Calculated properties

At the LAK level, hexagonal TaNbP2 (space group P-6) shows a DOS near EF (about ±0.4 eV) of 0.355 states/eV per atom.
At the r2SCAN meta-GGA level, monoclinic PtIrSi2 (space group Pm) shows a DOS near EF (about ±0.4 eV) of 0.148 states/eV per atom.
According to PBE+D3, hexagonal Li9Sn4 (space group P6_3/mmc) has a DOS near EF (about ±0.4 eV) of 0.237 states/eV per atom.
According to r2SCAN meta-GGA, rhombohedral WNb2Mo3Co7 (space group R3m) (under biaxial strain of +0.75% in the (11-20) plane) has a DOS near EF (about ±0.4 eV) of 1.019 states/eV per atom, a spin polarisation of the electronic states near the Fermi level of -24.63 % and a maximum local spin moment of 1.906 Bohr magnetons.
According to DFT (PBEsol), HfMoCo2Si2 (space group Pmc21) (+1.5% biaxial strain in the (001) plane) has a DOS near EF (about ±0.4 eV) of 0.615 states/eV per atom.
At the rev-vdW-DF2 level, FeNiSSe (space group Pmm2) (-2% biaxial strain in the (001) plane) shows a DOS near EF (about ±0.4 eV) of 0.752 states/eV per atom, a maximum local spin moment of 1.844 Bohr magnetons, a ΔE vs. the undeformed cell of 5.353 meV atom⁻¹ and an average in-plane stress (σxx + σyy)/2 (tensile > 0) of -2.300 GPa.
According to r2SCAN+D3(BJ), trigonal Pt2Se3Te (space group P-3m1) (ε_biax = +2% in the (0001) plane, all other strains zero) has a DOS near EF (about ±0.4 eV) of 0.270 states/eV per atom, a ΔE vs. the undeformed cell of 12.42 meV atom⁻¹ and an average in-plane stress (σxx + σyy)/2 (tensile > 0) of 4.394 GPa.
At the r2SCAN meta-GGA level, ζ-Mn2N (under uniaxial strain of +2.4% in the [001] direction) shows a DOS near EF (about ±0.4 eV) of 0.453 states/eV per atom, a spin polarisation of the electronic states near the Fermi level of -8.61 % and a maximum local spin moment of 2.636 Bohr magnetons. When unstrained Mn2N (orthorhombic, Pbcn) is measured, the ordered moment is 1.6 μB (for Mn, 120 K).
At the r2SCAN meta-GGA level, orthorhombic FeGe2 (space group Fmmm) shows a DOS near EF (about ±0.4 eV) of 0.303 states/eV per atom and a maximum local spin moment of 1.847 Bohr magnetons. Experimentally, FeGe2 (I4/mcm) has an ordered moment of 1.2 μB (for Fe).
At the PBE+D3(BJ) level, trigonal AgCu2In (space group P3m1) (remark: doubtful) shows a DOS near EF (about ±0.4 eV) of 0.255 states/eV per atom.
At the DFT (PBEsol) level, cubic La2V2O7 (space group Fd-3m) (remark: doubtful) shows a DOS near EF (about ±0.4 eV) of 0.458 states/eV per atom and a spin polarisation of the electronic states near the Fermi level of 97.88 %.
At the DFT-LDA level, monoclinic TaTi2SnSe8 (space group P2/m) (remark: doubtful) shows a DOS near EF (about ±0.4 eV) of 0.379 states/eV per atom.